We ran GW (G₀W₀@HSE06) on tetragonal KAlSe$_2$ in #140 and found that its calculated E$_g$^dir is 4.761 eV. When orthorhombic Rb$_2$NaAgTiSe$_4$ in #21 (at 4 GPa) is calculated with rMS-RPBEl, the calculated E$_g$^dir is 1.522 eV. We ran HSE12s on rhombohedral MgCN$_2$ in #166 (+1% equibiaxial strain in (11$\bar{2}$0), other strain components zero) and found that its calculated E$_g$^dir is 5.919 eV. We ran DD-RSH-CAM on tetragonal MgZnSe$_2$ in #122 and found that its calculated E$_g$^dir is 3.514 eV. We ran HSE06 on chalcopyrite MgSiP$_2$ in #122 and found that its calculated E$_g$^dir is 2.013 eV. When it is measured, the band gap is 2.2 eV. We ran PBEsol0 on trigonal AlSbSiS in #156 and found that its calculated E$_g$^dir is 2.031 eV. We ran TASK on cubic Cs$_2$RbIrO$_6$ in #225 and found that its calculated E$_g$^dir is 1.085 eV. We ran HSE06 on monoclinic Ta$_2$O$_5$ in #12 (at 12 GPa) and found that its calculated E$_g$^dir is 3.687 eV. In the lab, Ta2O5 (Amm2) at ambient pressure shows a band gap of 4.0 eV (powder, diffuse reflectance). We ran HSE06 on SiGe in R-3m and found that its calculated E$_g$^dir is 1.202 eV. We ran r2SCAN on MgSiO$_3$ post-perovskite in #63 (+1% [010] uniaxial strain) and found that its calculated E$_g$^dir is 5.918 eV. Experiment gives unstrained MgSiO3 (enstatite, Pbca) a band gap of 8.8 eV (300 K, normal-incidence specular reflectance). We ran HSE06 on tetragonal BaBiO$_2$Cl in #107 and found that its calculated E$_g$^dir is 3.627 eV. As measured, BaBiO2Cl (Cmcm) has a band gap of 3.71 eV (powder, UV-vis diffuse reflectance). When rhombohedral CuTlO$_2$ in #166 is calculated with HSE06 (remark: doubtful), the calculated E$_g$^dir is 0.840 eV.